4H-Ge: theory against experiment

Lattice constant c
- lab: 13.107 Å (4-layer polytype, powder X-ray diffraction refinement)
- calculated, GGA-PBEsol: 13.14 Å
- calculated, HSE: 13.16 Å
- calculated, r²SCAN: 13.14 Å
- calculated, GGA-PBE: 13.33 Å

Lattice constant a
- lab: 3.99 Å (4-layer polytype, powder X-ray diffraction refinement)
- calculated, r²SCAN: 4.004 Å
- calculated, GGA-PBE: 4.072 Å
- calculated, GGA-PBEsol: 4.009 Å
- calculated, HSE: 4.012 Å